First-principles data

Compound	Symmetry	Case	expt.	Method	Result
Cs<sub>2</sub>NiI<sub>4</sub>	P4/mmm, No. 123	-	-	HSE06	calculated smallest direct gap 2.12 eV; calculated SOC-corrected band gap 2.06 eV
YbTe	Fm-3m, No. 225	HSE06-optimized structure	-	G0W0 from HSE06	calculated smallest direct gap 2.41 eV
Ti<sub>3</sub>SnO<sub>7</sub>	P2<sub>1</sub>/m, No. 11	-	-	GW (G0W0 from r²SCAN)	calculated smallest direct gap 3.10 eV; calculated SOC-corrected band gap 2.87 eV; calculated SOC-corrected minimum direct gap 3.10 eV
Sr<sub>2</sub>CeInS<sub>5</sub>	Cmc2<sub>1</sub>, No. 36	-	-	HSE06	calculated smallest direct gap 2.55 eV
Ba<sub>2</sub>PtIrO<sub>6</sub>	C2/m, No. 12	-	-	HSE06	calculated smallest direct gap 1.11 eV
Cu2CdSnTe3S	Cm	-	-	GW (G0W0 from HSE06)	calculated smallest direct gap 0.93 eV; calculated SOC-corrected band gap 0.87 eV; calculated SOC-corrected minimum direct gap 0.87 eV
NbO<sub>2</sub>	P2<sub>1</sub>/c, No. 14	-	-	HSE06	calculated smallest direct gap 0.90 eV
ThO2	Fm-3m	-	band gap 5.75 eV, band gap 5.4 eV (fluorite (cubic), single crystal, spectroscopic ellipsometry)	GW (G0W0 from r²SCAN)	calculated smallest direct gap 6.62 eV; calculated SOC-corrected band gap 6.52 eV; calculated SOC-corrected minimum direct gap 6.61 eV